Computed values

We ran r²SCAN on wurtzite CdSe (P63mc) and found that its me* is 0.10 m_0. Experiment gives it an electron mass of 0.13 m_e (at Γ). When GeSi3 (P-4m2) is calculated with GW (G₀W₀@PBE), the calculated min. direct gap is 1.173 eV. We ran PBEsol+D3(BJ) on Mg2Pb (P-3m1) and found that its volume is 23.6 Å³ per atom. When Mg2Pb (Fm-3m) is measured, the volume is 26.62 Å³/atom (diffraction). We ran PBEsol on Sn3C2Ge (Cm) and found that its Sn-site bond distance averaged over the first neighbor shell is 2.233 angstrom.